Calculated properties

* praseodymium indate perovskite: HSE06 (remark: 4f levels left out) theoretical min. direct gap 4.24 eV, theoretical band gap in the presence of spin-orbit coupling 4.24 eV
* hexagonal CsPt intermetallic [P6_3/mmc, no. 194], (10-10) slab: r2SCAN surface formation energy 0.24 J m⁻²
* rhombohedral zinc iron aluminum oxide (Zn2FeAl3O8) [R-3m, no. 166]: r2SCAN atomic volume 9.7 Å3/atom
* La5C2I9 [P-1]: the study of doping limits (r2SCAN+rVV10, against HSE06's band edges) n-type pinning energy below the CBM -0.34 eV
* orthorhombic O4SeTe [Ima2, no. 46]: r2SCAN atomic volume 15.7 Å3/atom [experiment: O4SeTe (P1): volume = 15.14 Å³/atom (diffraction)]
* orthorhombic zirconium molybdate, (010) slab: the study of adsorption in HSE06 (starting from r2SCAN's structures) HSE06 adsorption energy of CO -0.47 eV
* monoclinic potassium lithium niobium oxide (K2LiNbO4) [P2_1/c, no. 14], (001) slab: r2SCAN (remark: on (001), next to Nb and O) r2SCAN energy of H2 fragments coadsorbed on neighboring sites 1.01 eV
* orthorhombic vanadium chromium carbide (VCr2C2) [Cmcm, no. 63]: a learned potential, on slabs that it relaxed and DFT didn't ⟨γ⟩_Wulff (MLIP-relaxed slabs, not DFT-relaxed) 2.76 J m⁻², Wulff area fraction of the main facet family from slabs relaxed with a machine-learning potential but not with DFT 46 %, equilibrium morphology flatness from MLFF-optimised slabs without DFT re-optimisation 1.04, elongation of the Wulff polyhedron based on surface slabs relaxed by a machine-learned force field instead of DFT 1.02, ECS sphericity from MLFF-relaxed slabs without DFT relaxation 0.91
* trigonal BaGa2GeS6 (BGGS) [P3, no. 143]: HSE06 theoretical E_g 3.26 eV [experiment: BaGa2GeS6 (R3): band gap = 3.37 eV]
* stannite CuInS4Zn2 [I-42m, no. 121]: r2SCAN+rVV10 surface energy of the most stable (001) termination 0.889 J m⁻²
* hexagonal EuIn2 intermetallic [P6_3/mmc, no. 194]: r2SCAN shear modulus G 35 GPa, E-modulus 82 GPa
* Cu3Mn(BrO3)6 [P-1]: r2SCAN E_f -0.04 eV/atom